DFT results

According to HSE06, brownmillerite-type dicalcium aluminate has a theoretical width of the largest electronic gap close to E_F of 5.309 eV and a theoretical E_gap (HOMO-LUMO) of 5.309 eV.

At the HSE06 level, calcium molybdate in P4/nbm shows a lattice constant a of 5.622 Å, a unit-cell edge length c of 4.938 Å, a mass density of 4.255 g cm⁻³, a mean nearest-neighbor separation of 1.888 Å and a Ca–neighbour distance averaged over the 8 closest atoms of 2.476 Å. In the lab, CaMoO4 (tetragonal 4/m, I41/a) shows a density of 4.255 g/cm³ (single crystal).

At the LDA level, the neutral carbon interstitial in Nb₂MoSi₂ in P4/mbm (30-atom cell, from the pure elements) (remark: doubtful: it includes the strain energy of another functional's geometry) shows a formation energy E_f of 0.38 eV.

According to HISS, Cs₂WO₂F₄ in C2/m has a theoretical min. direct gap of 5.132 eV.

At the PET-OMAD-S (machine-learned potential) level, Ti₅Re₂Mo in Pmm2 shows a v_t (polycrystal) of 2.529 km s⁻¹ and a θ_D from elastic constants of 338.3 K.

At the r²SCAN level, the (110) surface plane of Sc₃Te₂Se₂ in C2/m (11.1 Å film) shows a work function φ of 4.16 eV.

At the GGA-PBEsol level, the (100) surface plane of Y₂Sc₂Ge₂N in I4/mmm (10.6 Å film) shows an electronic density of states near the Fermi level (within about 0.2 eV) of 0.657 states/eV per atom.

At the r²SCAN level, AlIn₃O₆ in Imm2 shows an average volume per atom of 12.7 Å^3/atom.

At the HSE06 level, the (112̄0) surface plane of Al₅As₂Sb₃ in R3m (4.2 Å film) shows a mean nearest-neighbor separation of 2.504 Å, a slab thickness d between the centres of the outermost atoms of 2.890 Å and a minimum atomic pair distance r_min of 2.390 Å.

At the SevenNet-l3i5 (machine-learned potential) level, gold-site zinc in Pd₂AuGa₂ in P4/mbm (1 in 6) shows an energy of substitution of 0.01 eV.

At the N12 level, Pd₅Au₄Ag₂ in P1̄ (remark: doubtful: it includes the strain energy of another functional's geometry) shows a ΔE_f of -0.11 eV atom⁻¹.

At the HSE06 level, iron phosphate in C222₁ (remark: not the ground state) shows a theoretical width of the largest electronic gap close to E_F of 4.174 eV, a theoretical E_gap (HOMO-LUMO) of 4.174 eV and a largest atomic spin magnetic moment of 4.049 μB. In experiments on FePO4 (Pnma), the ordered moment is 4.15 μB (for Fe, at 2 K, by neutron diffraction, on a powder).

According to r²SCAN, niobium-site tungsten in Mg₃Nb₆O₁₁ in P3̄m1 (1 in 12) (remark: doubtful: a missing or small moment may come from starting with too little spin, or none) has a theoretical E_gap (HOMO-LUMO) of 0.000 eV.

At the GAM level, AgAu₃Al₂ in Amm2 (remark: doubtful: it relaxed to a cell whose proportions differ from the given one's by over 8%) shows an average volume per atom of 17.1 Å^3/atom.

According to r²SCAN, the (010) surface plane of Ga₂SSe₂ in Cm (11.3 Å film) has a theoretical min. direct gap of 2.187 eV.

According to r²SCAN, a 2D sheet of CrPS₃Te in C2/m (2 layers) has a largest atomic spin magnetic moment of 2.891 μB.